Calculated properties

[DFT-PBE] orthorhombic ordered W0.6Mo0.4 (Fmmm), biaxial ε_∥ = -3.6%, (100) plane: mean atomic volume = 15.3 Å^3/atom
[PET-OMAD-S+D3(BJ) (machine-learned potential)] RbSrI3 (Pnma) (remark: doubtful: it relaxed to a cell whose proportions differ from the given one's by over 8%): mean atomic volume = 39.1 Å^3/atom
[PET-MAD-S 1.6+D3(BJ) (machine-learned potential)] orthorhombic ordered WSe1.5Te0.5 (Imm2), biaxial ε_∥ = -1.5%, (010) plane: mean atomic volume = 21.5 Å^3/atom
[DFT-r2SCAN] Ge3Si (P3m1): mean atomic volume = 22.1 Å^3/atom
[DFT-PBE] rhombohedral ordered In0.5Ga0.5As0.25Sb0.75 (R3m): mean atomic volume = 31.5 Å^3/atom
[DFT-PBEsol] monoclinic NiCo3Si8 (C2/m), biaxial ε_∥ = -1%, (001) plane: mean atomic volume = 12.4 Å^3/atom
[DFT-r2SCAN] rhombohedral nickel monoaluminide (R-3m): mean atomic volume = 12.2 Å^3/atom; vs experiment: NiAl (Pm-3m): volume = 11.96 Å³/atom (diffraction)
[DFT-PBE] orthorhombic MoTi (Cmmm), +2% uniaxial strain parallel to [001]: mean atomic volume = 16.0 Å^3/atom